Simulation summary

Cd4SSe3 (space group Cm) was studied in GGA-PBEsol, where its theoretical band gap equals 0.61 eV.
Within GGA-PBE, TaRu (space group P4/mmm, #123) (biaxially strained by +2% in the (001) plane, cell otherwise fixed) is found to have a mean NN distance of 2.791 Å, a distance from tantalum to the closest atom in its first coordination shell of 2.791 Å and a longest Ta–neighbour distance in the first coordination sphere of 3.418 Å.
Within PBE+U, CsNi₂O₃ (space group C2/m, #12) is found to have a largest local magnetic moment (spin contribution) of 1.750 Bohr magnetons.
Within GGA-PBE, niobium(IV) oxide (space group I4₁/a, #88) is found to have a theoretical direct band gap of 0.478 eV.
K₄PbTe₃ (space group I4/mcm, #140) was studied in LDA, where its conduction-band effective mass equals 0.11 m_0.
Within r²SCAN, NaBiS2 (space group I41/amd) is found to have a directional harmonic mean hole mass ⟨1/m_h*⟩⁻¹ of 0.145 m_0.
Within GGA-PBEsol, InAlPAs (space group R3m, #160) is found to have a lowest q = 0 optical phonon frequency ν_opt (minus sign if imaginary) of 66.16 cm^-1.
Within GGA-PBEsol, Mo2WN3 (space group P-6m2) is found to have an atomic volume of 10.0 Å³/atom.
Within HSE06@PBE, BaSrHf₂O₆ (space group P4/mmm, #123) (+2% axial strain along [110] at fixed cross-section) is found to have a theoretical band gap of 5.33 eV.
Within Stillinger-Weber (force field), Cd₃HgTe₄ (space group P4̄3m, #215) is found to have an atomic volume of 33.9 Å³/atom.
Within SevenNet-l3i5 (machine-learned potential), GeSiO₄ (space group Cmmm, #65) (biaxially strained by +1.6% in the (001) plane, cell otherwise fixed) (remark: without LO-TO splitting) is found to have a highest Γ-point phonon frequency of 815 cm^-1.
Within GGA-PBEsol, BaSrHfTiO₆ (space group F4̄3m, #216) (biaxially strained by -2.25% in the (001) plane, cell otherwise fixed) is found to have an energy relative to the unstrained structure of 20.31 meV atom⁻¹ and a mean in-plane stress σ_∥ (positive = tensile) of -11.37 GPa.
Within GGA-PBEsol, Bi₂FeAlO₆ (space group R3, #146) (remark: without LO-TO splitting) is found to have a highest Γ-point phonon frequency of 672 cm^-1.
Within GGA-PBEsol, GaAlN₂ (space group P6̄m2, #187) is found to have a crystallographic density D_x of 4.942 g/cm³, a mean NN distance of 1.908 Å, a unit cell dimension a of 3.305 Å, a cell parameter along the c axis of 4.428 Å and a Ga-site bond length averaged over the 5 nearest neighbours of 2.031 Å.
Within GGA-PBE, rock-salt TiC (space group Fm-3m) is found to have a density of states within about 0.2 eV of the Fermi energy of 0.151 states/eV per atom, a Fermi-surface average of v_F of 5.673 10⁵ m/s, a polycrystalline shear modulus in the Voigt-Reuss-Hill approximation of 180.1 GPa, a Young's modulus (Voigt–Reuss–Hill average) of 435.7 GPa, a C11 of 512.1 GPa and a C12 of 119.0 GPa. When it is measured, the shear modulus is 186 GPa (single crystal, 298 K), the Young's modulus is 451 GPa (fcc), the C11 is 513 GPa (single crystal, 298 K) and the C12 is 113 GPa (NaCl structure).
Na₂Mn₂AsSb (space group P4mm, #99) (uniaxial strain ε = -2.4% along [110]) was studied in GGA-PBEsol, where its unit cell dimension a equals 4.119 Å, its cell parameter along the c axis equals 7.304 Å, its crystallographic density D_x equals 4.725 g/cm³, its mean NN distance equals 2.709 Å, its distance from sodium to the closest atom in its first coordination shell equals 3.042 Å and its longest Na–neighbour distance in the first coordination sphere equals 3.637 Å.
Within MS2, Li₂SnN₂ (space group P3̄m1, #164) (remark: doubtful; without LO-TO splitting) is found to have a highest Γ-point phonon frequency of 590 cm^-1.
Cs₂HgInBr₆ (space group Fm3̄m, #225) (pressurized to 1.5 GPa) was studied in PET-OMat-S (machine-learned potential), where its atomic volume equals 35.2 Å³/atom.
Within r²SCAN, NiCuBC (space group Amm2, #38) is found to have a density of states within about 0.2 eV of the Fermi energy of 0.336 states/eV per atom and a Fermi-surface average of v_F of 3.567 10⁵ m/s.
Pb₂ZnTe₃ (space group I4/mmm, #139) was studied in MACE-MPA-0 (machine-learned potential), where its atomic volume equals 32.5 Å³/atom.
An atomically thin sheet of MoW₃S₈ was studied in GGA-PBEsol, where its electron affinity equals 3.96 eV.
Within r2SCAN+D4, Ga₄Se₃S (space group P3m1, #156) is found to have a theoretical band gap of 1.57 eV.
Within LDA, NbSSe (space group P63mc) is found to have a total density of states (TDOS) at E_F of 0.981 states/eV per atom.
tantalum diarsenide (space group C2/m, #12) was studied in GGA-PBEsol, where its unit cell dimension a equals 9.345 Å, its cell parameter along the b axis equals 3.373 Å, its cell parameter along the c axis equals 7.755 Å, its crystallographic density D_x equals 10.35 g/cm³, its mean NN distance equals 2.595 Å and its lattice angle β of the conventional cell equals 119.7 deg. When it is measured, a = 9.338, b = 3.385, c = 7.757 Å (monoclinic NbAs2-type, single crystal, 300 K, single-crystal X-ray diffraction, on the paper's own axes) and the density is 10.34 g/cm³ (NbAs2 type, X-ray density, X-ray diffraction).
BiSbSTe₂ (space group R3m, #160) was studied in PBE+D3(BJ), where its lowest q = 0 optical phonon frequency ν_opt (minus sign if imaginary) equals 42.88 cm^-1.
WTiSi₂ (space group Pmc2₁, #26) was studied in GGA-PBEsol, where its unit cell dimension a equals 3.924 Å, its cell parameter along the b axis equals 4.816 Å, its cell parameter along the c axis equals 5.992 Å, its crystallographic density D_x equals 8.443 g/cm³, its mean NN distance equals 2.484 Å and its distance from titanium to the closest atom in its first coordination shell equals 2.501 Å.
monoclinic InSe (space group C2/m) (at 1 GPa) was studied in r2SCAN+rVV10, where its lowest q = 0 optical phonon frequency ν_opt (minus sign if imaginary) equals 56.68 cm^-1.
Pb₂PTaO₆ (space group Amm2, #38) was studied in GGA-PBEsol, where its directional harmonic mean hole mass ⟨1/m_h*⟩⁻¹ equals 0.870 m_0.
Within GGA-PBEsol, WMo2C3 (space group P-6m2) is found to have a density of states within about 0.2 eV of the Fermi energy of 0.196 states/eV per atom.
CoNi₇Si₃Ge (space group Pm, #6) (uniaxial strain ε = -1.2% along [001]) was studied in PET-OMat-S (machine-learned potential), where its energy relative to the unstrained structure equals 1.090 meV atom⁻¹ and its uniaxial stress (tension positive) equals -2.627 GPa.
SnSi2O6 (space group C2) (on the lattice of TiSi2O6) was studied in GGA-PBEsol, where its conduction-band effective mass equals 0.59 m_0.
NiPt (space group R3̄m, #166) was studied in GGA-PBEsol, where its atomic volume equals 13.0 Å³/atom.